First-principles data

crystal & space group & experiment & theory & remark & result \\
\hline
ZnSnPAs & I212121 & - & PET-MAD-S 1.6 (machine-learned potential) & - & B0 62 GPa \\
lead hafnate & R3m & PbHfO3 (perovskite, Pbam): band gap = 3.4 eV (optical measurement) & GGA-PBEsol & - & calculated bandgap energy 2.99 eV \\
Sn4O2F2IBr & Cmm2 & - & SevenNet-l3i5+D3(BJ) (machine-learned potential) & doubtful: the cell and its end members may not have kept one structure & formation energy referenced to the Cmme phases of Sn2OFBr and Sn2OFI 2.707 meV atom⁻¹ \\
Ti3NbB4 & Cm & - & GGA-PBEsol & - & B0 233 GPa \\